Simulation summary

Q: What does HSE give for Cu2HgSiS2Se2 (#42)?
A: The calculated min. direct gap is 1.351 eV and the hole effective mass mh* harmonically averaged over directions is 0.383 m_e.

Q: What does PBE0 give for AlN (F-43m) (at 16 GPa)?
A: The calculated min. direct gap is 7.227 eV.
Measurements on AlN (F-43m) find a smallest direct gap of 5.93 eV (film, spectroscopic ellipsometry).